Compound & Space group & System & measured & Functional & Result \\
\hline
cesium tetrafluoroarsenite(100) slab & No. 5 & 7.6 Å thick & - & HSE06 & ionisation energy 7.73 eV \\
BMg2Pd2Pt4 & No. 139 & - & - & PBEsol & formation energy per atom -0.65 eV per atom \\
CdGa2O4 & P-42m & Zn substituting for Ga, 1 in 8 & undoped CdGa2O4 (Fd-3m): band gap 3.5 eV (powder, diffuse reflectance) & r²SCAN+D3(BJ) & calculated width of the largest electronic gap close to EF 1.805 eV; calculated energy gap between occupied and unoccupied states 0.000 eV \\
Ga2In3N8Sc3 & No. 12 & In_Sc (q = 0) defect (site 2 of 2), 48-atom supercell & - & LDA & calculated width of the largest electronic gap close to EF 1.272 eV; calculated energy gap between occupied and unoccupied states 1.272 eV \\
Bi2IrSc4 & No. 15 & Pt_Ir defect, substitution level 1/4 & - & HSE06 & D(E) averaged from about 0.4 eV below to about 0.4 eV above EF 0.500 states/eV per atom \\
Pd12AuIn3 & P4/mmm & neutral Pd vacancy (site 3 of 5), 32-atom cell & - & r²SCAN+SOC & D(E) averaged from about 0.4 eV below to about 0.4 eV above EF 0.738 states/eV per atom \\
Ag5La3Zn6 & No. 12 & v_Zn (q = 0) defect (8-fold site), 28-atom supercell & - & r²SCAN+D3(BJ)-ATM & D(E) averaged from about 0.4 eV below to about 0.4 eV above EF 0.592 states/eV per atom \\
Li2MgSSe3Si & No. 8 & - & - & PBEsol & mean clamped-ion dielectric constant 4.920; polarization-averaged long-wavelength refractive index 2.218 \\
MnRh4AuGa2 & P4/mmm & neutral Au vacancy, 32-atom cell & - & PBEsol & D(E) averaged from about 0.4 eV below to about 0.4 eV above EF 0.733 states/eV per atom; spin polarisation near the Fermi level 32.06 %; total magnetization of the cell 10.75 μ_B; largest single-site spin moment (m_max) 2.866 μ_B \\
Cu2RuY4Zn(11-20) slab & No. 166 & 9.7 Å thick & - & r2SCAN & workfunction 3.22 eV \\
CaGeIr2Si(100) slab & No. 107 & 8.2 Å thick & - & LDA & workfunction 4.48 eV \\
AuRh2Y4 & No. 166 & - & - & PBEsol & frequency of the lowest Γ-point optical mode (negative values denote imaginary frequencies) 76.24 cm-1 \\
Br6KNa2Sc & No. 146 & v_Na (q = 0) defect (site 2 of 2), 40-atom cell, μi = μi(pure element) & - & r2SCAN & E_form 4.64 eV \\
BaGePtSr(11-20) slab & No. 160 & 8.8 Å thick & - & HSE12s & D(E) averaged from about 0.2 eV below to about 0.2 eV above EF 0.745 states/eV per atom \\
Na2BiSbTe4 & P2/m & Si substituting for Sb, 1 in 4 & - & PBEsol & calculated width of the largest electronic gap close to EF 0.385 eV; calculated energy gap between occupied and unoccupied states 0.000 eV \\
Zr3Ti2S10 & C2/m & sheet, 2 layers & - & rVV10 & electron effective mass 0.77 m0 \\